DFT results

CdZn4Se2Te3 (R3m) by r²SCAN+D3(BJ) => cell volume per atom 27 Å³/atom
Pb2MgSnTe4 (R3m, no. 160), -2% (11-20) biaxial strain by DFT (r2SCAN) => cell volume per atom 31 Å³/atom
PoTe3Se8 (P2/m) by rVV10 => cell volume per atom 29 Å³/atom
Ta2Ti2CN (P-3m1, no. 164) by DFT (r2SCAN) => cell volume per atom 13 Å³/atom
cubic Mg2Si, -2% (111) biaxial strain by PBEsol+D3(BJ) => cell volume per atom 20 Å³/atom [measured: unstrained Mg2Si (Fm-3m): volume = 21.34 Å³/atom (diffraction)]
LaAuInGa2 (Imm2) by hybrid DFT (HSE06) => cell volume per atom 22 Å³/atom
ScGe2 (Cmcm, no. 63), under uniaxial strain of +3.6% in the [001] direction by hybrid DFT (HSE06) => cell volume per atom 19 Å³/atom
Cd4ZnHgSe6 (Cm, no. 8) by DFT (LDA) => cell volume per atom 27 Å³/atom
NbSeS (Pm, no. 6) by rVV10 => cell volume per atom 22 Å³/atom
TaNbNi (Ima2, no. 46) by DFT (PBEsol) => cell volume per atom 15 Å³/atom
Ti4Ag3Hg (I4/mmm, no. 139) by BEEF-vdW => cell volume per atom 18 Å³/atom
As4Se7 (P-1, no. 2) by r²SCAN+D3(BJ) => cell volume per atom 26 Å³/atom